According to PBEsol, W3Co3Ge2Si [P-6] has an atomic volume of 12.9 Å³ per atom.
At the PET-MAD-S 1.6 (machine-learned potential) level, Mg2Cd2HgSe5 [R3m] shows an atomic volume of 28.0 Å³ per atom.
According to MS2, trigonal Si3Ge5 [No. 156] has an atomic volume of 21.8 Å³ per atom.
According to LDA, cubic strontium hafnium selenide [No. 221] has an atomic volume of 26.3 Å³ per atom.
At the PET-OMat-S (machine-learned potential) level, trigonal MgAl2 [No. 164] shows an atomic volume of 18.2 Å³ per atom.
According to PET-OMat-S (machine-learned potential), orthorhombic Cs2Pb2Cl5Br [No. 65] has an atomic volume of 38.7 Å³ per atom.
At the MACE-MPA-0 (machine-learned potential) level, orthorhombic GeC2O6 [No. 21] shows an atomic volume of 10.8 Å³ per atom.
At the PET-OMAD-S (machine-learned potential) level, cubic BaPbTiSnO6 [No. 216] ([001] axis strained uniaxially by -1.2%) shows an atomic volume of 12.9 Å³ per atom.
According to PBE, cubic platinum [No. 225] has an atomic volume of 15.7 Å³ per atom. In the lab, it shows a volume of 15.09 Å³/atom (diffraction).
At the PBE+D3 level, monoclinic Hg3S2Te [No. 5] shows an atomic volume of 26.8 Å³ per atom.
According to PBE+U, monoclinic Ni5MoO8 [No. 12] has an atomic volume of 10.8 Å³ per atom.
At the LAK level, ScSi2NbO8 [I-4m2] (-1.2% biaxial strain in the (110) plane) shows an atomic volume of 10.4 Å³ per atom.
According to MACE-MPA-0 (machine-learned potential), hexagonal Mg2Co [No. 180] has an atomic volume of 17.2 Å³ per atom.
At the PET-OMAD-S+D3(BJ) (machine-learned potential) level, hexagonal InScO3 [No. 194] (pressure: 3 GPa) shows an atomic volume of 12.3 Å³ per atom.
At the PBE level, monoclinic In6Se7 [No. 11] ([100] axis strained uniaxially by +2%) shows an atomic volume of 27.4 Å³ per atom. In the lab, unstrained In6Se7 (P21) shows a volume of 25.55 Å³/atom (diffraction).
At the PBEsol level, LaMnO3 [Pnma] (-1.6% biaxial strain in the (001) plane) shows an atomic volume of 11.5 Å³ per atom. Experimentally, unstrained LaMnO3 (Pnma) has a volume of 12.12 Å³/atom (diffraction).
According to r2SCAN, rhombohedral Pb2BiTaO6 [No. 148] has an atomic volume of 15.1 Å³ per atom.
According to PBE+D3(BJ), monoclinic W3SnSe5Te3 [No. 6] has an atomic volume of 23.1 Å³ per atom.
At the PBE level, cubic NiCr2Se4 [No. 227] ([001] axis strained uniaxially by +0.75%) (remark: doubtful) shows an atomic volume of 19.6 Å³ per atom.
At the PBE level, In4P3As [P3m1] shows an atomic volume of 27.4 Å³ per atom.
At the LDA level, orthorhombic MnPtPdNi [No. 47] shows an atomic volume of 12.8 Å³ per atom.
According to LDA, trigonal AlBNSb [No. 156] has an atomic volume of 14.1 Å³ per atom.
According to MACE-MPA-0 (machine-learned potential), monoclinic Pd2RuPtGe4 [No. 6] has an atomic volume of 16.2 Å³ per atom.
At the SevenNet-0 (machine-learned potential) level, orthorhombic InGa3Sb4 [No. 38] shows an atomic volume of 31.7 Å³ per atom.
According to PBE, rhombohedral SnSiGe2 [No. 160] (biaxial ε∥ = +2%, (0001) plane) has an atomic volume of 26.6 Å³ per atom.
At the MACE-MPA-0 (machine-learned potential) level, rhombohedral La2CaMoO6 [No. 148] shows an atomic volume of 14.6 Å³ per atom.
According to rev-vdW-DF2, hexagonal MoSeTe [No. 187] (biaxial ε∥ = +1%, (0001) plane) has an atomic volume of 23.1 Å³ per atom.
At the PBEsol level, monoclinic SiGe5P8 [No. 6] shows an atomic volume of 22.2 Å³ per atom.
At the PBEsol level, orthorhombic MgAl [No. 74] shows an atomic volume of 19.0 Å³ per atom.
At the PBEsol level, rhombohedral In3GaP4 [No. 160] (biaxial ε∥ = -0.8%, (0001) plane) shows an atomic volume of 23.8 Å³ per atom.
At the LDA level, tetragonal ZrWO5 [No. 107] shows an atomic volume of 19.2 Å³ per atom.
According to PET-OMat-S (machine-learned potential), orthorhombic Co4HfTiSi4 [No. 65] has an atomic volume of 13.1 Å³ per atom.